Computed values

Calculations on Ni3Ga4Al3 (Im-3m) with a learned potential, quasi-harmonic to first order, on a structure that the potential relaxed and DFT didn't yield a mean linear thermal expansivity at 300 K calculated with a machine-learned force field (MLFF) of 12.3 ppm/°C, an average linear CTE (300–1000 K, MLIP) of 13.1 ppm/°C, an average Grüneisen parameter at 300 K from a machine-learning potential of 1.58, a thermal pressure coefficient at 300 K from a machine-learning potential of 4.14 MPa/K, an α$_a$(300 K) from a machine-learned interatomic potential of 12.3 ppm/°C and a MLIP-predicted axial thermal expansion coefficient α$_b$ at 300 K of 12.3 ppm/°C.
With r²SCAN+rVV10, we obtain for CsYSe4 (P4/nbm) a max. Brillouin FOM (n⁷p²/ρv) of 1374 10⁻⁹ m² s/kg, an orientation-averaged dn/dp of 29.29 10⁻³ per GPa, a maximum stress-optic constant C of 42.15 per TPa and a maximum M$_2$ (longitudinal acoustic mode) of 88.39 10⁻¹⁵ s³/kg.
With r2SCAN, we obtain for Li$_2$AlGe$_3$ (P$\bar{4}$m2) an E$_f$ of -0.15 eV per atom.
Calculations on tetragonal cesium pertechnetate with r²SCAN, of the electrons alone, at long wavelengths yield a refractive index of 1.614 and a birefringence Δn of 0.001.
Calculations on SrCu (P6$_3$/mmc) with r2SCAN yield a computed band-gap energy of 0.00 eV.
With PBEsol, we obtain for CaMg2Au4 (I4/mmm) a ρ(300 K) for 8 nm × 8 nm wire of 26.1 uOhm cm.
With r2SCAN, we obtain for AlB2-type zirconium diboride a volumetric mass density of 6.07 g/cm³, an energy relative to the most stable decomposition products of -279 meV/atom, a cohesive energy per atom of 7.07 eV per atom and a N(E$_F$) of 0.09 per eV per atom. Experimentally, it has a density of 6.1 g/cm³ (theoretical density) and a cohesive energy of 484.15 kcal/mol (derived from formation enthalpy at 298 K).
With r2SCAN, we obtain for Hf4Zr4N (P3m1) a V/N of 20.8 Å3/atom.
With r2SCAN, we obtain for Zn$_2$NI (I$\bar{4}$2d) a V/N of 19.6 Å3/atom.
Calculations on CsSnAs$_3$O$_6$ (R3) with G0W0 from r²SCAN (with r²SCAN's spin-orbit coupling added) yield a computed lowest direct G₀W₀ quasiparticle gap including SOC of 5.55 eV and a computed E$_g$,dir − E$_g$ (G0W0+SOC) of 0.05 eV.
With r2SCAN, we obtain for Ba$_2$LaSbO$_6$ (C2/m) an E$_f$ of -2.86 eV per atom.
With HSE06, we obtain for AlBO$_3$ (aluminum orthoborate) (R$\bar{3}$c) a computed E$_g$^dir of 7.17 eV.
With r²SCAN+rVV10 with independent particles and r²SCAN+rVV10's gap, at long wavelengths, we obtain for BiSeI (bismuth selenoiodide) (Pnma) an IPA birefringence Δn(0) in the static limit of 0.365 and a static refractive index in the independent-particle approximation of 3.25.
With r²SCAN+rVV10, we obtain for BaSrO2 (R-3m) an orientation-averaged dn/dp of 2.23 10⁻³ per GPa, a maximum stress-optic constant C of 5.1 per TPa, a maximum M$_2$ (longitudinal acoustic mode) of 1.04 10⁻¹⁵ s³/kg and a max. Brillouin FOM (n⁷p²/ρv) of 53.0 10⁻⁹ m² s/kg.
With r2SCAN, we obtain for BaCeO3 (Pnma) a volumetric mass density of 6.30 g/cm³, an energy relative to the most stable decomposition products of -39 meV/atom and a cohesive energy per atom of 6.33 eV per atom. Measurements on it find a density of 6.355 g/cm³ (perovskite type, X-ray cell volume).
With r2SCAN, we obtain for NaIr$_3$O$_9$ (P$\bar{3}$m1) a largest site-resolved magnetic moment of 0.60 μ_B, a magnetic polarization J of 0.15 T and an unsigned degree of spin polarisation at E$_F$ of 12 %.
With r²SCAN+rVV10, we obtain for Bi$_2$InSe$_4$Cl (R3m) a V/N of 28.1 Å3/atom.
With r2SCAN, we obtain for TlAu$_2$InS$_4$ (P2/m) an E$_f$ of -0.32 eV per atom.
With HSE06, on the structure from r²SCAN, we obtain for Na$_4$CaP$_6$O$_{18}$ (C2/c) an optical dielectric constant ε$_∞$ calculated with HSE06 of 2.31.
With rev-vdW-DF2, we obtain for AgSeF$_5$ (P4) an E$_f$ of -1.48 eV per atom.
With r2SCAN, we obtain for MgVO$_2$(PO$_4$) (P1) a net magnetic moment μ of 0.00 μB per atom.
With PBE, we obtain for AcCuTl (P$\bar{6}$m2) an E$_f$ of -0.22 eV per atom.
Calculations on Cs$_2$Pd$_3$S$_4$ (Fmmm) with r²SCAN+rVV10 yield a net magnetic moment μ of 0.00 μB per atom.
Calculations on marcasite-type osmium diantimonide with r2SCAN yield a V/N of 21.7 Å3/atom. Measurements on it find a volume of 21.26 Å³/atom (diffraction).
With isotropic Eliashberg theory in PBEsol, with spin-orbit coupling, we obtain for BaHg (Pm$\bar{3}$m) a superconducting transition temperature from isotropic Eliashberg theory including spin-orbit coupling of 0.2 K.
With r²SCAN+rVV10, we obtain for Cu$_2$ZnSiTe$_4$ (I$\bar{4}$) an E$_f$ of -0.21 eV per atom.
With r2SCAN, we obtain for Ba$_2$BiMgO$_6$ (Fm$\bar{3}$m) a spectral width of the transparent region above the lowest plasmon frequency of 1.85 eV, a width of the photon-energy range with indefinite permittivity of 0.00 eV, a chroma of 9, a L* of 35, an a* (redness/greenness) of -6 and a b* value of -7.
Calculations on PbBrCl (P4/nmm) with r²SCAN+rVV10 yield an E$_f$ of -1.21 eV per atom.
With r2SCAN, we obtain for HgIn$_2$S$_4$ (mercury indium sulfide) (Fd$\bar{3}$m) a V/N of 23.4 Å3/atom. In experiments on HgIn2S4 (Fd-3m), the volume is 22.57 Å³/atom (diffraction).
Calculations on MgAgAs-type LuPtSb with r2SCAN yield an E$_f$ of -1.31 eV per atom.
With r²SCAN+rVV10, we obtain for Ba$_2$Mg$_3$SiAs$_2$ (P6$_3$/mmc) an E$_f$ of -0.86 eV per atom.
With r2SCAN, we obtain for MgCdSi$_2$As$_4$ (P222$_1$) an optical dielectric constant of 9.93.